{"formula": "TaNbAu", "sg": "P4/nmm", "xc": "HSE06", "volume [Å³/atom]": 17.6}
{"formula": "Al5Ni3PtRu", "sg": "#99", "xc": "r2SCAN", "volume [Å³/atom]": 12.6}
{"formula": "ordered Cr3Sn0.75Si0.25", "sg": "#202", "xc": "r2SCAN+rVV10", "volume [Å³/atom]": 12.8}
{"formula": "Hf2TaFe", "sg": "Fmmm", "xc": "PBEsol", "remark": "doubtful: it relaxed to a cell whose proportions differ from the given one's by over 8%", "volume [Å³/atom]": 17.2}
{"formula": "Al2CuNiCo", "sg": "#156", "xc": "vdW-DF2", "volume [Å³/atom]": 14.4}
{"formula": "Y3Mg2", "sg": "#123", "xc": "MEAM (force field)", "volume [Å³/atom]": 27.9}
{"formula": "ordered Rb0.5Na2.5As", "sg": "#156", "xc": "PET-OMAD-S+D3(BJ) (machine-learned potential)", "volume [Å³/atom]": 25.8}
{"formula": "ordered KCaAs0.5P0.5", "sg": "#99", "xc": "HSE06", "volume [Å³/atom]": 32.5}
{"formula": "Sn4AuCo", "sg": "#123", "xc": "r2SCAN+rVV10", "volume [Å³/atom]": 21.8}
{"formula": "VGe2 (vanadium digermanide)", "sg": "#180", "xc": "PBEsol", "volume [Å³/atom]": 14.2}
{"formula": "NbAs2 (niobium diarsenide)", "sg": "#12", "experimental value": "volume = 18.01 Å³/atom (295 K, diffraction)", "xc": "r2SCAN", "volume [Å³/atom]": 18.2}
{"formula": "Zn2CuMn", "sg": "#47", "xc": "PBEsol", "volume [Å³/atom]": 12.5}
{"formula": "SrCaAuAg", "sg": "F-43m", "xc": "PBEsol", "volume [Å³/atom]": 25.4}
{"formula": "BiZnFr", "sg": "#187", "xc": "r2SCAN", "volume [Å³/atom]": 40.4}
{"formula": "ZnMn2O6", "sg": "#162", "xc": "r2SCAN", "volume [Å³/atom]": 9.6}
{"formula": "Ag2Pd5Zr", "sg": "#139", "xc": "PBEsol", "volume [Å³/atom]": 15.6}
{"formula": "Ni2Ta5Ti", "sg": "#115", "xc": "PBEsol", "volume [Å³/atom]": 15.7}
{"formula": "ZnCd2S2Te", "sg": "#8", "xc": "PBEsol", "volume [Å³/atom]": 25.8}
{"formula": "Cu5Hg2Al", "sg": "Fmmm", "xc": "LDA+SOC", "volume [Å³/atom]": 13.3}
{"formula": "BaLa3Mg10Si6", "sg": "I4mm", "xc": "r2SCAN", "volume [Å³/atom]": 23.4}
{"formula": "Sc5SiSe4", "sg": "#87", "xc": "HSE06", "volume [Å³/atom]": 20.3}
{"formula": "Hg2CdSTe2", "sg": "#44", "xc": "PBEsol", "volume [Å³/atom]": 31.1}
{"formula": "ZnRhScMg", "sg": "#216", "xc": "PBEsol", "volume [Å³/atom]": 16.2}
{"formula": "V3Mn3Si2", "sg": "#224", "xc": "PBEsol", "remark": "doubtful", "volume [Å³/atom]": 11.7}